DFT results

Na6S2O9 (space group I4/mmm), Se on the O site (6-fold site), substitution level 1/18 by HSE06 hybrid DFT -> calculated widest DOS gap near the Fermi level E_F 4.073 eV, calculated occupied-unoccupied gap 4.073 eV
ZrCu3 (space group P63/mmc), (0001) surface, 8.4 Å film by EAM (force field) -> specific surface energy 1.24 J m⁻²
Cs2ZnSbH (space group P21/m) by r2SCAN meta-GGA (remark: doubtful) -> average electron effective mass 0.79 mₑ
Bi3TeSe3 (space group P21/m) by r2SCAN meta-GGA -> density of states N(E) averaged over approximately E_F ± 0.4 eV 0.323 states/eV per atom
Rb3Cd2Cl7 (space group I4/mmm) by HISS+SOC -> average electron effective mass 0.44 mₑ
Pb2Cd6Se5Te3 (space group P1), neutral Se-on-Pb antisite defect (next to 4 Se and 1 Te), 32-atom host supercell by HSE06 hybrid DFT -> calculated widest DOS gap near the Fermi level E_F 1.359 eV, calculated occupied-unoccupied gap 1.359 eV
stannite Cu2HgGeS4 (space group I-42m), Pb on the Cu site, substitution level 1/8 by HSE06 hybrid DFT (remark: doubtful: it includes the strain energy of another functional's geometry) -> substitutional energy 2.18 eV
InAl2As3 (space group Pmn21) by r2SCAN+rVV10 -> cell volume per atom 24.4 Å³ per atom
Fe6Ge2P (space group P-62m), (10-10)-oriented surface, 21.8 Å thick by r2SCAN+rVV10 -> density of states N(E) averaged over approximately E_F ± 0.2 eV 0.498 states/eV per atom, degree of spin polarisation around E_F -35.42 %, maximum site-projected spin moment 2.888 μB
CaFAt, Sb on the Ca site in a sheet, substitution level 1/8 by HISS (remark: doubtful) -> ionisation energy 5.61 eV
FeNiZn2 (space group P4mm), neutral Fe vacancy, 32-atom host supercell by BEEF-vdW -> density of states N(E) averaged over approximately E_F ± 0.4 eV 0.577 states/eV per atom, degree of spin polarisation around E_F -26.62 %, total spin moment per cell 19.23 μB, maximum site-projected spin moment 2.471 μB
Ta5Sn (space group Cmmm), (010)-oriented surface, 13.7 Å thick by r2SCAN meta-GGA -> electron work function 4.98 eV
HgZn3S4 (space group P-43m), Cl on the S site, x_Cl = 25% by DFT-LDA -> calculated widest DOS gap near the Fermi level E_F 0.938 eV, calculated occupied-unoccupied gap 0.000 eV
4H-carborundum, Fe on the Si site (site 2 of 2), substitution level 1/16 by HSE06 hybrid DFT (remark: doubtful: it includes the strain energy of another functional's geometry) -> substitutional energy 4.35 eV
Mn4AlSnC2 (space group P-6m2), (11-20)-oriented surface, 5.9 Å thick by DFT (PBEsol) (remark: not the ground state) -> electron work function 4.27 eV
Ag2HgGeTe4 (space group I-4), Co on the Ag site (site 1 of 2), substitution level 1/8 by r2SCAN meta-GGA (remark: doubtful: the run may have ended in a false, metastable or unconverged electronic or spin state) -> substitutional energy 0.62 eV
FeNi2 (space group Cmcm) by r2SCAN+rVV10 (remark: doubtful: it includes the strain energy of another functional's geometry) -> heat of formation -0.10 eV/atom
ScAlO3 perovskite (space group Pnma), Ta substituting for Al, 1 in 8 by mBJ -> total spin moment per cell 2 μB
Sr2RuCoSi2 (space group P-4m2), neutral Sr vacancy, 24-atom cell, from the pure elements by r2SCAN meta-GGA -> formation energy E_f 2.36 eV
Y2NiZnO6 (space group R-3), (11-20) surface, 10.9 Å film by DFT-LDA (remark: doubtful: it includes the strain energy of another functional's geometry) -> specific surface energy 1.53 J m⁻²
MnCuO2 (space group I4122) by r2SCAN meta-GGA -> maximum site-projected spin moment 3.227 μB [experiment: MnCuO2 (triclinic, magnetically ordered, P-1): ordered moment 3.05 μB (powder, for Mn, earlier neutron diffraction)]
EuMg2Sb2 (space group P-3m1) by DFT (PBEsol) -> density of states N(E) averaged over approximately E_F ± 0.4 eV 1.412 states/eV per atom, degree of spin polarisation around E_F 96.95 %, maximum site-projected spin moment 6.829 μB
Hf8Ru2CoRh (space group I4/mmm) by PBEsol+DMFT -> largest persistent d-electron local moment in the paramagnet 0.646 μB, largest equal-time local magnetic moment of any d shell 1.528 μB, mass enhancement m*/m 1.257
γ-InSe (space group R3m) by r2SCAN+rVV10 -> unit cell dimension a 4.017 Å, cell parameter along the c axis 25.37 Å [experiment: a = 4.001 Å (γ, single crystal)]